PBEsol run on cubic CsGeBr₃ (#221) finished: theoretical smallest direct gap = 0.307 eV
LDA run on NbYO₄ (#65), external pressure of 7.5 GPa finished: theoretical smallest direct gap = 2.400 eV [observed: NbYO4 (monoclinic fergusonite, C2/c) at ambient pressure: band gap 4.55 eV (powder, UV-vis diffuse reflectance)]
r2SCAN run on TiZrO₄ (#119), (001)-plane biaxial strain: +2%, cell clamped out of plane finished: theoretical smallest direct gap = 2.727 eV [observed: unstrained TiZrO4 (alloy, Pbcn): band gap 3.65 eV (diffuse reflectance at room temperature)]
GW (G0W0@PBE) run on GaScYN₃ (#156) finished: theoretical smallest direct gap = 2.584 eV
GW (G0W0@PBE) run on h-BN (P63/mmc), -0.8% uniaxial strain along [1-100] finished: theoretical smallest direct gap = 5.143 eV [observed: BN (hexagonal (layered), P63/mmc): smallest direct gap 6.42 eV (film, 300 K, photocurrent excitation spectroscopy)]
PBE0@PBE run on AlGa₂N₃ (#9), (001)-plane biaxial strain: -3%, cell clamped out of plane finished: theoretical smallest direct gap = 4.652 eV [observed: AlGa2N3 (alloy, P63mc): band gap 4.09 eV (film, photoluminescence peak)]
PBE+D3(BJ) run on InTe (#187), under biaxial strain of -1.5% in the (0001) plane finished: theoretical smallest direct gap = 0.507 eV [observed: unstrained InTe (tetragonal TlSe-type, I4/mcm): band gap 0.4 eV (77 K, scanning tunnelling spectroscopy)]
PBE run on Ge₂SnSiO₈ (#1) finished: theoretical smallest direct gap = 3.433 eV
HSE06 run on GeSSe, nanosheet, under an in-plane biaxial strain of -1.5% (remark: doubtful: the k-mesh, or the interpolation on it, may be too coarse) finished: theoretical smallest direct gap = 1.338 eV
LAK run on Zr₃Si₃N₈ (#146) finished: theoretical smallest direct gap = 3.022 eV
r2SCAN+D3(BJ) run on SnSiSSe₃, nanosheet finished: theoretical smallest direct gap = 1.028 eV
PBE0 run on TiSi₂O₆ (#21), (001)-plane biaxial strain: +2%, cell clamped out of plane finished: theoretical smallest direct gap = 6.417 eV
optB88-vdW run on CdMg4S3Se2 (R3m) finished: theoretical smallest direct gap = 2.176 eV
rVV10 run on Ge₂Y₂O₅ (#164) finished: theoretical smallest direct gap = 0.968 eV
HSE06@PBE run on MgBaK₂P₂O₈ (#164), under biaxial strain of -1% in the (0001) plane finished: theoretical smallest direct gap = 7.577 eV
HSE06 run on GaScAs₂O₈ (#81), at the lattice parameters of ScGaP₂O₈ finished: theoretical smallest direct gap = 5.857 eV
HSE06 run on AlBaSiH (#156) finished: theoretical smallest direct gap = 1.767 eV
HSE06 run on GaInY₂O₆ (#146) finished: theoretical smallest direct gap = 4.666 eV
PBE run on ZrAl₂PbO₆ (#123), external pressure of 12 GPa finished: theoretical smallest direct gap = 2.715 eV
B3LYP run on Hg₄SSeTe₂ (#156) (remark: doubtful: the k-mesh, or the interpolation on it, may be too coarse) finished: theoretical smallest direct gap = 0.430 eV
GW (G0W0@PBE) run on HgTe (#154), under biaxial strain of +0.75% in the (0001) plane finished: theoretical smallest direct gap = 0.881 eV [observed: unstrained HgTe (F-43m): band gap 0 eV (a semimetal, at an unstated temperature)]
r2SCAN run on PtTiSi (#216) finished: theoretical smallest direct gap = 2.062 eV
vdW-DF-C09 run on Ga₂CaP₂ (#194) (remark: doubtful: the gap is so narrow that the bands may be crossed or inverted) finished: theoretical smallest direct gap = 0.755 eV
HSE06 run on pyrochlore Ti₂La₂O₇, +1.5% [110] uniaxial strain, lateral dimensions fixed finished: theoretical smallest direct gap = 4.244 eV [observed: unstrained Ti2La2O7 (monoclinic perovskite, P21): band gap 3.8 eV]